Simulation summary

TiO2 (P3221), +0.8% uniaxial strain along [1-100] by PET-MAD-S 1.6 (machine-learned potential) => cell volume per atom 19.8 A^3/atom; vs experiment: unstrained TiO2 (P42/mnm): volume = 10.41 Å³/atom (diffraction)
cubic NiWMoAl (F-43m, #216) by SevenNet-l3i5 (machine-learned potential) => cell volume per atom 14.4 A^3/atom
tetragonal In2Ga2Al3Sb7 (I-4m2, #119) by PET-OMAD-S (machine-learned potential) => cell volume per atom 30.4 A^3/atom
orthorhombic RuCoIrPtSi8 (Pmm2, #25) by GGA-PBE => cell volume per atom 14.9 A^3/atom
monoclinic ZnNaAgSnSe4 (C2, #5), at 2 GPa by GGA-PBE => cell volume per atom 24.8 A^3/atom
rhombohedral ordered Al0.5In1.5O3 (R-3, #148) by r²SCAN => cell volume per atom 11.7 A^3/atom
hexagonal RuIr (P-6m2, #187), -1% biaxial strain in the (10-10) plane by GGA-PBEsol => cell volume per atom 13.5 A^3/atom
orthorhombic Na6CS (Pmmm, #47), at 4.5 GPa by PET-MAD-S 1.6 (machine-learned potential) => cell volume per atom 22.5 A^3/atom
cubic PtAu (Pm-3m, #221) by r²SCAN => cell volume per atom 16.5 A^3/atom
Si (elemental silicon) by PET-OMAD-S (machine-learned potential) => cell volume per atom 20.1 A^3/atom; vs experiment: volume = 20.02 Å³/atom (diffraction)
cubic NiTi2 (Fm-3m, #225) by GGA-PBE => cell volume per atom 16.6 A^3/atom; vs experiment: NiTi2 (Fd-3m): volume = 15.11 Å³/atom (diffraction)
hexagonal BeSc2P2S (P-6m2, #187) by r²SCAN => cell volume per atom 21.3 A^3/atom
ReSeTe (P-3m1) by PBE+D3(BJ) => cell volume per atom 21.4 A^3/atom
orthorhombic ordered Sn0.5Ge0.5S2 (Cmmm, #65) by GGA-PBE => cell volume per atom 22.4 A^3/atom
tetragonal ordered W0.75Mo0.25O3 (P4, #75), +2% uniaxial strain along [001] by GGA-PBEsol => cell volume per atom 13.7 A^3/atom
hexagonal BiTaAs2Cl2 (P-6m2, #187) by PBE+D3(BJ) => cell volume per atom 21.4 A^3/atom